Compound, Symmetry, System, Method, Volume per atom [Å^3/atom], observed
monoclinic Pb2SeS3, Pm, -, PBEsol, 27.1, -
hcp Ag, -, under biaxial strain of +1% in the (11-20) plane, GFN1-xTB (tight binding), 19.1, unstrained Ag (P63/mmc): volume 17.81 Å³/atom (diffraction)
tetragonal AgCd2AlSe4, I-42m, -, N12, 26.3, -
monoclinic MgCu2GeSeTe3, Cm, -, r2SCAN, 26.9, -
rhombohedral Al2PSb, R3m, -, HISS+SOC, 24.4, -
rhombohedral La4Mg3Ga, R-3m, -1.5% [1-100] uniaxial strain, r2SCAN, 29.8, -
tetragonal YPt3P, P4mm, under biaxial strain of -1% in the (001) plane, PET-MAD-S 1.6 (machine-learned potential), 17.3, -
L10 VPt, -, under biaxial strain of +1% in the (001) plane, WC, 14.0, unstrained VPt (P4/mmm): volume 14.08 Å³/atom (diffraction)